compound  symmetry  system  method  remark  result  experiment
Bi<sub>3</sub>SbTe<sub>6</sub>  No. 8  atomically thin sheet, 1L  DFT (LDA)  -  calculated direct band gap 1.163 eV  -
InGaSSe  R3m  sheet, 3 layers  PET-MAD-S 1.6+D3(BJ) (machine-learned potential)  -  energy of cleavage 0.28 J m-2  -
magnesium metasilicate (MgSiO<sub>3</sub>)  No. 12  (001) slab, slab thickness = 11.1 Å  DFT-PBE  -  calculated bandgap 2.57 eV  bulk MgSiO3 (enstatite, Pbca): band gap = 8.8 eV (300 K, normal-incidence specular reflectance)
Sn3Ge3N8  R-3m  neutral N interstitial, 28-atom cell  DFT-PBEsol  doubtful: the moment doesn't fit the electron count, so bands are partly filled on this k-mesh  total spin magnetic moment of the cell 0.727 μB; highest spin moment of any atom 0.280 μB  -
Ge<sub>2</sub>SbV(11-20) slab  No. 160  slab thickness = 3.6 Å  DFT (LDA)  -  ionization potential 4.87 eV  -
half-Heusler lanthanum platinum bismuthide  -  -  DFT-PBE  -  cell length a 6.969 angstrom  a = 6.867 Å
CdHgSTe  No. 160  -  DFT (LDA)  -  volume 28.9 Å³/atom  -
CHfNZr(11-20) slab  No. 156  slab thickness = 6.4 Å  PET-MAD-S 1.6 (machine-learned potential)  -  E<sub>surf</sub> 2.93 J m-2  -
MoSe<sub>2</sub>Te<sub>2</sub>W  No. 187  neutral V<sub>Se</sub> center, cell size N<sub>atoms</sub> = 24  rVV10  -  mean radial displacement of the defect's first coordination shell (positive outward) -0.070 angstrom; maximum host-atom displacement 0.079 angstrom  -
VNiSi  F-43m  (110) surface, 7.7 Å film  DFT-PBEsol  -  avg. NN distance r<sub>NN</sub> 2.295 angstrom; film thickness t from the outermost nuclear positions 5.896 angstrom; min. internuclear distance 2.251 angstrom  -
AlMg<sub>4</sub>Sb  No. 166  -  PET-MAD-S 1.6 (machine-learned potential)  -  elastic stiffness coefficient c<sub>44</sub> 28.94 GPa  -
Mg<sub>3</sub>S<sub>2</sub>Se<sub>2</sub>Zn  No. 65  -  PET-OMAD-S (machine-learned potential)  doubtful: the cell and its end members may not have kept one structure  Mg<sub>3</sub>ZnS<sub>4</sub>–Mg<sub>3</sub>ZnSe<sub>4</sub> mixing energy (Cmmm endmembers as reference) 27.04 meV/atom  -